| Formula | Space group | Case | Functional | Remark | Result | experiment |
|---|---|---|---|---|---|---|
| beryllium cobalt silicide BeCo2Si | Fm-3m | neutral Co on the Be site, 32-atom supercell, elemental reference states | PW91 | doubtful: it includes the strain energy of another functional's geometry | defect formation energy 2.1 eV | - |
| gallium lutetium aluminum oxide Ga2LuAlO6 | R3 | - | DFT (PBE) | - | hole mass (harmonic mean over directions) 1.886 m_e | - |
| Ga6TeSe2S3 | - | two-dimensional (2D) nanosheet | MACE-MPA-0 (machine-learned potential) | doubtful: the cell and its end members may not have kept one structure | energy of mixing from Ga2SeS and Ga2TeS as such sheets -4.653 meV/atom | - |
| tungsten diarsenide (100) | C2/m | slab thickness = 12.0 Å | PET-OMat-S (machine-learned potential) | - | surface energy 1.1 J/m² | - |
| calcium orthostannate | Pbam | - | HSE06@PBE | - | calculated smallest direct gap 4.543 eV | band gap 5.05 eV |
| 4H-carbon (0001) | - | H-terminated 12.4 Å slab | DFT (r2SCAN) | - | distance between the film's outermost nuclei other than H 10.82 Å; shortest distance between two atoms other than H 1.530 Å | - |
| L12 FePd3 | Pm-3m | - | LDA (VWN) | - | net moment 1.1 μB per atom | saturation moment per atom 1.1 μB (Cu3Au type, polycrystal, atomically ordered, extrapolated to 0 K, magnetisation) |
| loellingite iron diarsenide (100) | - | slab thickness = 5.2 Å | DFT (LDA) | - | work function 5.2 eV | - |
| beta-indium monoselenide | P63/mmc | - | HSE06@PBE | - | calculated band gap 0.9 eV | band gap 1.34 eV (12 K, photoluminescence) |
| tantalum niobium carbide TaNb2C3 | Immm | - | MACE-MPA-0 (machine-learned potential) | - | energy of formation -0.6 eV per atom | - |
| In3Ga2P2As3 | R3m | neutral P on the Ga site (next to 4 As), cell size N_atoms = 30 | DFT (r2SCAN) | - | mean outward shift of the defect site's first shell of neighbours 0.038 Å; largest shift of a host atom 0.090 Å | - |
| Sn2SSeTe2 | P3m1 | neutral Te-site vacancy (site 1 of 2), 24-atom supercell, elemental reference states | SevenNet-l3i5 (machine-learned potential) | doubtful: it includes the strain energy of another functional's geometry | defect formation energy -0.2 eV | - |
| rutile-type silicon dioxide | - | F substitutional on O, on 1 of 16 sublattice sites | DFT (PBEsol) | - | calculated widest gap near the Fermi level 4.330 eV; calculated gap between filled and empty levels 0.000 eV | undoped SiO2 (P42/mnm): optical gap 8.75 eV (single crystal, 290 K, optical absorption threshold) |
| WMoS2Se2 | Pm | two-dimensional (2D) nanosheet, 3 monolayers | optB88-vdW | - | electron affinity 4.2 eV | - |
| Fe6As2P | P-6 | - | DFT (PBE) | - | density of states within about 0.4 eV of the Fermi level 0.970 states/eV per atom; spin polarisation near the Fermi level -59.66 %; largest spin moment on one atom 2.276 μB; energy of mixing from Fe2P and Fe2As in the P-62m structure 4.124 meV/atom | - |
| lanthanum | - | (0001) surface slab, approximately 9 Å thick, with Y on the outermost La sites | DFT (PBE) | - | mean distance to the nearest neighbour 3.547 Å; height between the outermost atoms 5.600 Å; distance from a replaced site to the nearest atom of the rest of the film 3.547 Å | - |
| Cd2Zn2PbGeO8 | Pmm2 | - | MACE-MPA-0+D3(BJ) (machine-learned potential) | - | volume 13 Å³ per atom | - |
| Hf-Al compound HfAl2 | Fd-3m | Au substitutional on Al, 6.25% Au doping | DFT (PBE) | - | density of states within about 0.4 eV of the Fermi level 0.388 states/eV per atom | - |
| iron palladium silicide FePdSi4 | R-3m | neutral Pd on the Fe site, 24-atom supercell, elemental reference states | DFT (r2SCAN) | - | defect formation energy 0.4 eV | - |
| HfO2 | P42/nmc | (100) surface, 9.0 Å film | vdW-DF-cx | - | ionization potential 5.0 eV | - |
| Mo3Se2S4 | P1 | - | HSE06@PBE | - | calculated band gap 1.2 eV | - |
| indium gallium aluminum phosphide In4GaAlP6 | Pm | neutral H in an interstitial position, 24-atom supercell, elemental reference states | DFT (PBE) | doubtful | defect formation energy 1.6 eV | - |
| Cu2FI | P3m1 | - | SevenNet-0 (machine-learned potential) | - | highest zone-centre vibration of the computed cell 319.5 cm⁻¹ | - |
| In4P2AsSb | P1 | Te substitutional on Sb, on 1 of 4 sublattice sites | PET-OMat-S (machine-learned potential) | - | substitution energy -0.5 eV | - |